DFT results

1. Rb3TlBr4 (I4/mmm): r²SCAN+rVV10 volume 38.9 Å³/atom
2. Er$_2$P$_3$N$_7$ (P$\bar{4}$2$_1$m): r2SCAN meta-GGA volume 11.1 Å³/atom
3. Hf6ZrTi2 (P6/mmm): r2SCAN meta-GGA volume 21.4 Å³/atom
4. PtTe2 (Pnma): r²SCAN+rVV10 volume 26.0 Å³/atom; vs measured: PtTe2 (P-3m1): volume = 24.43 Å³/atom (diffraction)